Simulation summary

| Crystal | Space group | experiment | Theory | Remark | Top optical phonon [cm-1] |
|---|---|---|---|---|---|
| Y5AgIn4 | #123 | - | PET-OMat-S (machine-learned potential) | without LO-TO splitting | 140 |
| Y3NiCd2 | P-3m1 | - | MACE-MPA-0 (machine-learned potential) | without LO-TO splitting | 147 |
| thiourea (thiocarbamide) | #62 | highest zone-centre phonon 3377 cm⁻¹ (powder, FTIR transmission) | LDA | without LO-TO splitting | 3319 |
| Ca3Cu2Hg2P4 | #164 | - | PBEsol | without LO-TO splitting | 265 |
| GeTiO3 | #87 | - | SevenNet-0 (machine-learned potential) | doubtful: it relaxed to a cell whose proportions differ from the given one's by over 8%; without LO-TO splitting | 826 |
| Hf3Ta2C3N2 | #139 | - | r2SCAN | without LO-TO splitting | 651 |
| ordered Mg0.5Cd0.5MoO4 | #3 | - | PET-OMat-S (machine-learned potential) | without LO-TO splitting | 808 |
| Fe9Co2Pd | #123 | - | EAM (force field) | without LO-TO splitting | 314 |